Crystal	Space group	Case	Method	Remark	Result	experiment
rhombohedral Mg3ZnGe2O8	#166	-	rigid-ion Morse (force field)	-	modulus of rigidity (Hill average) 86.42 GPa; modulus of elasticity (Hill average) 222.3 GPa; single-crystal elastic constant C11 298.4 GPa; single-crystal elastic constant C12 117.9 GPa; single-crystal elastic constant C13 102.4 GPa; single-crystal elastic constant C33 316.7 GPa	-
Fe3Co2Ni	P-3m1	-	EAM (force field)	-	modulus of rigidity (Hill average) 59.23 GPa; modulus of elasticity (Hill average) 158.9 GPa; single-crystal elastic constant C11 294.2 GPa; single-crystal elastic constant C12 120.9 GPa; single-crystal elastic constant C13 86.87 GPa; single-crystal elastic constant C33 330.0 GPa	-
tetragonal TiRuO4	#113	-	SevenNet-0 (machine-learned potential)	-	modulus of rigidity (Hill average) 68.44 GPa; modulus of elasticity (Hill average) 186.3 GPa; single-crystal elastic constant C11 258.1 GPa; single-crystal elastic constant C12 203.9 GPa; single-crystal elastic constant C13 191.3 GPa; single-crystal elastic constant C33 331.9 GPa	-
cubic CdO	#225	-	optB88-vdW	-	modulus of rigidity (Hill average) 47.54 GPa; modulus of elasticity (Hill average) 127.1 GPa; single-crystal elastic constant C11 195.2 GPa; single-crystal elastic constant C12 97.69 GPa; single-crystal elastic constant C44 46.75 GPa; νH 0.337	-
cubic YF3	#221	-	PBE	-	modulus of rigidity (Hill average) 29.28 GPa; modulus of elasticity (Hill average) 77.51 GPa; single-crystal elastic constant C11 192.7 GPa; single-crystal elastic constant C12 13.48 GPa; single-crystal elastic constant C44 10.59 GPa	-
cubic CdZnSc4O8	#216	-	MACE-MPA-0 (machine-learned potential)	-	modulus of rigidity (Hill average) 58.05 GPa; modulus of elasticity (Hill average) 153.5 GPa; single-crystal elastic constant C11 195.0 GPa; single-crystal elastic constant C12 118.4 GPa; single-crystal elastic constant C44 76.72 GPa; νH 0.322	-
cubic CoNi3Cu8	#221	-	SevenNet-l3i5 (machine-learned potential)	-	modulus of rigidity (Hill average) 1.97 GPa; modulus of elasticity (Hill average) 5.88 GPa; single-crystal elastic constant C11 127.3 GPa; single-crystal elastic constant C12 125.0 GPa; single-crystal elastic constant C44 2.80 GPa; νH 0.492	-
zinc-blende CdS	-	-	PBEsol	-	modulus of rigidity (Hill average) 17.74 GPa; modulus of elasticity (Hill average) 48.56 GPa; single-crystal elastic constant C11 74.37 GPa; single-crystal elastic constant C12 55.04 GPa; single-crystal elastic constant C44 26.63 GPa	CdS (P63mc): Young's modulus = 42 GPa; CdS (hexagonal, P63mc): shear modulus = 15 GPa (293 K, polycrystal average from single-crystal data)
orthorhombic NbTiSe4	#31	-	MACE-MPA-0 (machine-learned potential)	-	modulus of rigidity (Hill average) 42.33 GPa; modulus of elasticity (Hill average) 99.44 GPa; νH 0.174; longitudinal wave speed cL in a polycrystal 4.329 km s⁻¹; polycrystalline shear wave velocity 2.719 km s⁻¹; Debye temperature derived from elastic moduli 317.7 K	-
NaCl-type SnS	-	-	PBEsol	-	modulus of rigidity (Hill average) 33.69 GPa; modulus of elasticity (Hill average) 85.63 GPa; single-crystal elastic constant C11 157.2 GPa; single-crystal elastic constant C12 14.78 GPa; single-crystal elastic constant C44 19.35 GPa; νH 0.271	SnS (Pnma): shear modulus = 23.11 GPa (polycrystal, 97% dense, ultrasonic speeds), Young's modulus = 39.6 GPa (ultrasonic pulse echo), Poisson's ratio = 0.251 (polycrystal, 97% dense, ultrasonic longitudinal and transverse speeds)
rhombohedral Li2TaAsO6	#148	-	MACE-MPA-0 (machine-learned potential)	-	modulus of rigidity (Hill average) 106.8 GPa; modulus of elasticity (Hill average) 261.5 GPa; single-crystal elastic constant C11 291.0 GPa; single-crystal elastic constant C12 58.57 GPa; single-crystal elastic constant C13 111.9 GPa; single-crystal elastic constant C33 278.6 GPa	-
Ta4NbMo3C4	Pm	-	MACE-MPA-0 (machine-learned potential)	-	modulus of rigidity (Hill average) 109.7 GPa; modulus of elasticity (Hill average) 289.9 GPa; νH 0.321; longitudinal wave speed cL in a polycrystal 5.899 km s⁻¹; polycrystalline shear wave velocity 3.027 km s⁻¹; Debye temperature derived from elastic moduli 425.8 K	-
Zn2CdTe3	Cmc21	-	Stillinger-Weber (force field)	-	modulus of rigidity (Hill average) 20.19 GPa; modulus of elasticity (Hill average) 53.20 GPa; νH 0.318; longitudinal wave speed cL in a polycrystal 3.626 km s⁻¹; polycrystalline shear wave velocity 1.874 km s⁻¹; Debye temperature derived from elastic moduli 200.7 K	-
cubic MgTe	#225	-	PBE+SOC	-	modulus of rigidity (Hill average) 30.54 GPa; modulus of elasticity (Hill average) 75.06 GPa; single-crystal elastic constant C11 88.80 GPa; single-crystal elastic constant C12 24.76 GPa; single-crystal elastic constant C44 29.60 GPa	-
monoclinic SnGeSi2O8	#12	-	SevenNet-0 (machine-learned potential)	-	modulus of rigidity (Hill average) 132.6 GPa; modulus of elasticity (Hill average) 335.9 GPa; νH 0.267; longitudinal wave speed cL in a polycrystal 8.744 km s⁻¹; polycrystalline shear wave velocity 4.931 km s⁻¹; Debye temperature derived from elastic moduli 770.3 K	-
hexagonal ZrMoS4	#187	-	PBE+D3(BJ)	-	modulus of rigidity (Hill average) 23.50 GPa; modulus of elasticity (Hill average) 61.20 GPa; single-crystal elastic constant C11 159.4 GPa; single-crystal elastic constant C12 70.37 GPa; single-crystal elastic constant C13 9.35 GPa; single-crystal elastic constant C33 55.86 GPa	-
tetragonal WP	#109	on the lattice of TaP	LDA	doubtful: differences from other cells or methods may come from unequal k-meshes, smearings or other settings	modulus of rigidity (Hill average) 104.3 GPa; modulus of elasticity (Hill average) 264.2 GPa; single-crystal elastic constant C11 329.0 GPa; single-crystal elastic constant C12 135.8 GPa; single-crystal elastic constant C13 125.3 GPa; single-crystal elastic constant C33 272.9 GPa	-
cubic Mn	#229	-	MACE-MPA-0 (machine-learned potential)	-	modulus of rigidity (Hill average) 77.24 GPa; modulus of elasticity (Hill average) 189.3 GPa; single-crystal elastic constant C11 161.4 GPa; single-crystal elastic constant C12 91.67 GPa; single-crystal elastic constant C44 130.5 GPa	Mn (I-43m): shear modulus = 79.4 GPa; Mn (α, I-43m): Young's modulus = 198 GPa
cubic InN	#216	-	optB86b-vdW	-	modulus of rigidity (Hill average) 49.86 GPa; modulus of elasticity (Hill average) 132.4 GPa; single-crystal elastic constant C11 162.9 GPa; single-crystal elastic constant C12 110.1 GPa; single-crystal elastic constant C44 76.21 GPa; νH 0.327	-
orthorhombic ZrWN2	#44	-	PET-OMat-S (machine-learned potential)	-	modulus of rigidity (Hill average) 193.6 GPa; modulus of elasticity (Hill average) 475.4 GPa; νH 0.228; longitudinal wave speed cL in a polycrystal 6.998 km s⁻¹; polycrystalline shear wave velocity 4.154 km s⁻¹; Debye temperature derived from elastic moduli 611.8 K	-
rhombohedral Nb4CrN5	#166	-	PET-OMat-S (machine-learned potential)	-	modulus of rigidity (Hill average) 93.02 GPa; modulus of elasticity (Hill average) 250.3 GPa; single-crystal elastic constant C11 411.1 GPa; single-crystal elastic constant C12 182.3 GPa; single-crystal elastic constant C13 229.9 GPa; single-crystal elastic constant C33 329.0 GPa	-
SrCa2F6	P-3m1	-	PET-MAD-S 1.6 (machine-learned potential)	-	modulus of rigidity (Hill average) 39.05 GPa; modulus of elasticity (Hill average) 100.8 GPa; single-crystal elastic constant C11 128.7 GPa; single-crystal elastic constant C12 54.35 GPa; single-crystal elastic constant C13 56.64 GPa; single-crystal elastic constant C33 131.0 GPa	-
trigonal LiBaGaF6	#162	-	PET-MAD-S 1.6 (machine-learned potential)	-	modulus of rigidity (Hill average) 8.49 GPa; modulus of elasticity (Hill average) 23.42 GPa; max. Γ phonon freq. (computed cell) 535.6 cm^-1; energy relative to the P-31c ordering 312.2 meV atom⁻¹	-
monoclinic Co4B3	#15	-	SevenNet-0 (machine-learned potential)	-	modulus of rigidity (Hill average) 101.3 GPa; modulus of elasticity (Hill average) 271.1 GPa; νH 0.338; longitudinal wave speed cL in a polycrystal 7.347 km s⁻¹; polycrystalline shear wave velocity 3.634 km s⁻¹; Debye temperature derived from elastic moduli 600.0 K	-
Cd3NSb	Pmmm	-	PET-OMAD-S (machine-learned potential)	-	modulus of rigidity (Hill average) 19.26 GPa; modulus of elasticity (Hill average) 52.38 GPa; max. Γ phonon freq. (computed cell) 396.0 cm^-1	-
orthorhombic Al3PAs2	#36	-	GFN1-xTB (tight binding)	-	modulus of rigidity (Hill average) 31.69 GPa; modulus of elasticity (Hill average) 82.32 GPa; νH 0.299; HV (empirical estimate) 4.785 GPa; longitudinal wave speed cL in a polycrystal 5.724 km s⁻¹; polycrystalline shear wave velocity 3.066 km s⁻¹	-
rhombohedral BiIn3O6	#146	-	SevenNet-0+D3(BJ) (machine-learned potential)	-	modulus of rigidity (Hill average) 46.77 GPa; modulus of elasticity (Hill average) 125.8 GPa; single-crystal elastic constant C11 232.4 GPa; single-crystal elastic constant C12 137.1 GPa; single-crystal elastic constant C13 97.22 GPa; single-crystal elastic constant C33 148.6 GPa	-
hexagonal Sc2ZnSnO6	#187	-	MACE-MPA-0+D3(BJ) (machine-learned potential)	-	modulus of rigidity (Hill average) 29.40 GPa; modulus of elasticity (Hill average) 82.87 GPa; single-crystal elastic constant C11 196.6 GPa; single-crystal elastic constant C12 174.2 GPa; single-crystal elastic constant C13 117.5 GPa; single-crystal elastic constant C33 178.0 GPa	-
Mg10TlAl	C2	-	PET-MAD-S 1.6 (machine-learned potential)	-	modulus of rigidity (Hill average) 19.19 GPa; modulus of elasticity (Hill average) 49.60 GPa; νH 0.293; longitudinal wave speed cL in a polycrystal 4.693 km s⁻¹; polycrystalline shear wave velocity 2.541 km s⁻¹; Debye temperature derived from elastic moduli 300.9 K	-
monoclinic ordered W0.75Mo0.25Si2	#10	-	PET-OMat-S (machine-learned potential)	-	modulus of rigidity (Hill average) 158.6 GPa; modulus of elasticity (Hill average) 380.6 GPa	-
cubic Mo2CoAl	#216	-	MACE-MPA-0 (machine-learned potential)	-	modulus of rigidity (Hill average) 62.50 GPa; modulus of elasticity (Hill average) 171.8 GPa; single-crystal elastic constant C11 289.7 GPa; single-crystal elastic constant C12 196.0 GPa; single-crystal elastic constant C44 75.82 GPa; νH 0.374	-
hexagonal MnCoP	#189	-	SevenNet-l3i5 (machine-learned potential)	-	modulus of rigidity (Hill average) 68.79 GPa; modulus of elasticity (Hill average) 175.1 GPa; single-crystal elastic constant C11 241.9 GPa; single-crystal elastic constant C12 121.4 GPa; single-crystal elastic constant C13 90.59 GPa; single-crystal elastic constant C33 136.0 GPa	-